Simulation summary

compound & symmetry & system & functional & average volume per atom [Å³/atom] & experiment \\
\hline
Al$_{3}$Si & P2$_{1}$/m & - & r²SCAN & 17.2 & - \\
AuFeSr$_{2}$S$_{4}$ & Cmc2$_{1}$ & - & r²SCAN & 26.2 & - \\
WTiO$_{5}$ & Cc & - & r2SCAN+rVV10 & 11.2 & - \\
Zr$_{4}$HfC$_{4}$ & I4/m & no spin & r²SCAN & 14.5 & - \\
WHf$_{2}$O$_{7}$ & P-1 & - & r2SCAN+rVV10 & 12.2 & - \\
Y2ZrGeTe6 & Fdd2 & - & r2SCAN+rVV10 & 32.9 & - \\
GaBiO$_{3}$ & R3c & - & r²SCAN & 12.1 & - \\
Ni$_{2}$Bi$_{2}$S$_{5}$ & C2/m & - & r2SCAN+rVV10 & 20.7 & - \\
TiWF6 & P-1 & - & r²SCAN & 13.8 & - \\
NiRuCl6 & P-31c & - & r2SCAN+U+rVV10 & 22.2 & - \\
YAg3Sb2 & P4/nmm & - & r2SCAN+rVV10 & 21.8 & - \\
SnHg$_{2}$Sc & Cmcm & - & r2SCAN+rVV10 & 21.8 & - \\
YAuF6 & #33 & - & r2SCAN+rVV10 & 14.8 & - \\
GeS$_{2}$ & Ibam & - & r²SCAN & 28.3 & GeS2 (I-42d): volume = 22.88 Å³/atom (diffraction) \\
Al$_{4}$CaAs$_{4}$S & P3m1 & - & r²SCAN & 23.1 & - \\
Pt$_{2}$Fe$_{5}$Mn & P-4m2 & - & r²SCAN & 13.3 & - \\